First-principles data

[HSE06] NaSiBO4 in P1: calculated smallest direct gap = 7.57 eV
[r2SCAN+rVV10] (010) Bi2OF4 surface in No. 63: semilocal IP = 8.24 eV, electron affinity (semilocal DFT) = 5.04 eV
[r2SCAN] Ti3O in No. 182: density ρ = 4.89 g/cm3, signed distance to the hull of all other phases (positive above) = 17 meV/atom, atomization energy per atom = 5.74 eV atom⁻¹, total DOS at the Fermi energy = 0.81 per eV per atom
[r2SCAN] CsRb3MgF6 in R-3c: calculated smallest direct gap = 6.13 eV
[r2SCAN] osmium diboride in No. 194: volume per atom = 9 Å³ per atom [expt.: OsB2 (Pmmn): volume = 9.14 Å³/atom (diffraction)]
[LDA] Ti28Al8C21 in No. 147: density ρ = 4.58 g/cm3, signed distance to the hull of all other phases (positive above) = 28 meV/atom, total DOS at the Fermi energy = 0.27 per eV per atom
[r2SCAN+rVV10] ordered K0.5Na0.5SbF5 in No. 1: incompressibility = 19 GPa
[r2SCAN] Sc7Ga(AsO4)8 in C2/m: shear modulus G = 53 GPa, modulus of elasticity in tension = 133 GPa
[r2SCAN] TiBeGe in P63/mmc: volume per atom = 13 Å³ per atom
[r2SCAN+rVV10] (001) Cd14TiTe16 surface in No. 111: γ_surf = 0.4 J/m²
[r2SCAN] Ba2CdN2 in I4/mmm: incompressibility = 54 GPa
[r2SCAN] NaRh2Sn2 in P4/mbm: density ρ = 8.48 g/cm3, signed distance to the hull of all other phases (positive above) = 3 meV/atom, atomization energy per atom = 4.14 eV atom⁻¹, total DOS at the Fermi energy = 0.28 per eV per atom
[r2SCAN] BaSrTiO4 in No. 62: shear modulus G = 66 GPa, modulus of elasticity in tension = 168 GPa
[r2SCAN] La4PdCu2Si3HCl in No. 160: shear modulus G = 40 GPa, modulus of elasticity in tension = 100 GPa
[HSE06] GaAlN2 in P-4m2: E_form = -1.0 eV atom⁻¹
[r2SCAN] Sn7OsSi16O48 in No. 3 (remark: the magnetic order is undecided): net spin moment = 0.0 μ_B/atom